First-principles data

## Ag2InGaTe4 (Aem2)
DFT-PBE results
V/N: 33.5 Å³ per atom

## hcp elemental silver, -1.5% biaxial strain parallel to (0001)
PBE+D3(BJ) results
V/N: 16.7 Å³ per atom
expt.: unstrained Ag (P63/mmc): volume 17.81 Å³/atom (diffraction)

## ordered Mg0.5Zn0.5Te (P3m1)
SevenNet-l3i5 (machine-learned potential) results
V/N: 32.2 Å³ per atom

## BaSrNb2O6 (Fm-3m), +0.5% biaxial strain parallel to (001)
DFT (r2SCAN) results
V/N: 13.6 Å³ per atom

## ZnSnPSb (Pmm2)
DFT-PBEsol results
V/N: 27.0 Å³ per atom

## ordered PbS0.5Se0.5 (Imma)
MACE-MPA-0 (machine-learned potential) results
V/N: 28.8 Å³ per atom

## Sc2InAlN4 (P2/m)
DFT (LDA) results
V/N: 10.7 Å³ per atom

## hcp palladium
DFT-PBE results
V/N: 15.4 Å³ per atom
expt.: Pd (Fm-3m): volume 14.71 Å³/atom (diffraction)

## WNbC2 (Pmm2)
PET-MAD-S 1.6 (machine-learned potential) results
V/N: 11.1 Å³ per atom

## NbAsI (Cm), -1.5% strain applied along the [100] axis
PET-OMat-S (machine-learned potential) results
V/N: 27.3 Å³ per atom

## Ge2InTaO6 (P4/mmm)
MACE-MPA-0 (machine-learned potential) results
V/N: 13.8 Å³ per atom

## lithium chromium titanium oxide (LiCrTiO4) (Imma)
PBE+U results
V/N: 10.7 Å³ per atom

## lead hafnium oxide (PbHfO3) (R3m), +2% biaxial strain parallel to (0001)
PET-OMat-S (machine-learned potential) results
V/N: 15.0 Å³ per atom
expt.: unstrained PbHfO3 (Pbam): volume 14.10 Å³/atom (100 K, diffraction)

## YSi2NbO8 (I-4), +0.75% biaxial strain in the (100) plane
DFT-PBEsol results
V/N: 10.0 Å³ per atom

## Mg3ZnS4 (C2/m), -1.2% biaxial strain in the (010) plane
PET-OMat-S (machine-learned potential) results
V/N: 17.3 Å³ per atom

## SrCaZr2O6 (P4/mmm)
SevenNet-l3i5 (machine-learned potential) results
V/N: 14.6 Å³ per atom

## Cu2Ga2S3Se (P1), C2 site ordering, fraction of unlike pairs = 50%
PET-OMat-S+D3(BJ) (machine-learned potential) results
V/N: 19.2 Å³ per atom

## Ti3GeO8 (P2)
LAK results
V/N: 10.2 Å³ per atom

## Ti4RhAl7 (Pmmm)
DFT (r2SCAN) results
V/N: 15.5 Å³ per atom

## In8Te2Se3S3 (P3m1), +1.6% strain applied along the [1-100] axis
PBE+D3(BJ) results
V/N: 29.9 Å³ per atom

## InGa3B4O12 (R32), -0.8% biaxial strain parallel to (0001)
DFT-PBE results
V/N: 9.7 Å³ per atom

## K5LiSe3 (P-62m)
PBE+D3 results
V/N: 34.6 Å³ per atom

## C15 TiCo2 (Fd-3m), -3% strain applied along the [001] axis
SevenNet-0 (machine-learned potential) results
V/N: 12.2 Å³ per atom
expt.: unstrained TiCo2 (Fd-3m): volume 12.55 Å³/atom (diffraction)

## ordered Mg0.2Zn0.8O (Imm2), +2.4% strain applied along the [010] axis
rigid-ion Morse (force field) results
V/N: 11.8 Å³ per atom